Simulation summary

rhombohedral Al2 O3 in R3m, Vac(Al)⁰ defect (5-fold site), 35-atom cell
functional: PBEsol
cell spin magnetic moment: 2.971 μB
maximum local spin moment: 0.389 μB

tetragonal Hg1 P1 Pt5 in P4/mmm, Fe(Pt) defect (12-fold site), 1 in 20
functional: r²SCAN
cell parameter a: 3.945 Å
c-axis length: 7.126 Å
doped-site bond distance d_avg, averaged over the 12 nearest neighbours: 2.847 Å
relative change in mean atomic volume: -0.419 %

α-AgF2 in Pbca
functional: PET-MAD-S 1.6 (machine-learned potential)
remark: doubtful: it includes the strain energy of another functional's geometry
formation enthalpy: -1.31 eV/atom
experimental value: formation enthalpy = -365 kJ/mol (α)

orthorhombic Al2 B2 N1 P3 in Imm2
functional: PBE+D3(BJ)
average nearest-neighbor distance for phosphorus atoms: 2.022 Å

cubic Al1 Ga7 Pt4 in P-43m
functional: PBEsol
volume: 17.2 Å3/atom

monoclinic Ge2 S3 Se1 in C2
functional: PBE
remark: doubtful: it includes the strain energy of another functional's geometry
energy of mixing ΔE_mix (reference states: GeSe2 and GeS2, both in space group I-42d): 1.997 meV atom⁻¹

cubic Ba1 Ge1 Pt1 in P213
functional: PBE
cell parameter a: 6.849 Å
ρ_calc: 8.374 g cm⁻³
mean nearest-neighbour (NN) spacing: 2.727 Å
min. internuclear distance: 2.465 Å
experimental value: a = 6.747 Å (chiral cubic, single crystal, 300 K, x-ray diffraction)

hexagonal Au1 S1 in P63mc, (10-10) facet, 9.9 Å film
functional: LDA
density of states within about 0.2 eV of the Fermi energy: 0.689 states/eV per atom